DFT results

With DFT-r2SCAN, we obtain for Sc2In2Y3N7 (R3m, no. 160) (remark: without LO-TO splitting) a highest zone-center phonon frequency of 611 cm⁻¹. Calculations on Ge7Si (Cm, no. 8) (+2.25% shear strain between [100] and [010]) with DFT-PBEsol (remark: without LO-TO splitting) yield a highest zone-center phonon frequency of 384 cm⁻¹. Calculations on cobalt digermanide (Pnnm, no. 58) with DFT-HSE06 (remark: without LO-TO splitting) yield a highest zone-center phonon frequency of 317 cm⁻¹. Calculations on Na2CuPS4 (I-4, no. 82) with DFT-r2SCAN (remark: without LO-TO splitting) yield a highest zone-center phonon frequency of 514 cm⁻¹. With DFT-PBEsol, we obtain for CsKNa2Te2 (P4mm, no. 99) (+2.4% biaxial strain in the (110) plane) (remark: without LO-TO splitting) a highest zone-center phonon frequency of 173 cm⁻¹. Calculations on β-silicon nitride (+3.38% shear strain between [0001] and [11-20]) with DFT-HSE06 (remark: without LO-TO splitting) yield a highest zone-center phonon frequency of 1078 cm⁻¹. Experiment gives unstrained Si3N4 (P63/m) a highest zone-centre phonon of 1047 cm⁻¹ (Raman). With rVV10, we obtain for InBr2I (P-1) (at 2 GPa) (remark: doubtful: it relaxed to a cell whose proportions differ from the given one's by over 8%; without LO-TO splitting) a highest zone-center phonon frequency of 232 cm⁻¹. Calculations on In2Ga2PSbAs2 (Pm) with DFT-PBEsol (remark: without LO-TO splitting) yield a highest zone-center phonon frequency of 311 cm⁻¹. Calculations on LuTaSe4 (P2/c, no. 13) with r2SCAN+D3(BJ) (remark: without LO-TO splitting) yield a highest zone-center phonon frequency of 272 cm⁻¹. With SevenNet-0 (machine-learned potential), we obtain for Cu2InGaSe4 (I-4, no. 82) (remark: without LO-TO splitting) a highest zone-center phonon frequency of 207 cm⁻¹. Calculations on Ba3SrAg4Se6 (Cm, no. 8) (-1% biaxial strain in the (100) plane) with PET-OMat-S (machine-learned potential) (remark: without LO-TO splitting) yield a highest zone-center phonon frequency of 167 cm⁻¹. Calculations on CuGeP2 (I-42d) (+1% biaxial strain in the (001) plane) with DFT-PBEsol (remark: without LO-TO splitting) yield a highest zone-center phonon frequency of 355 cm⁻¹.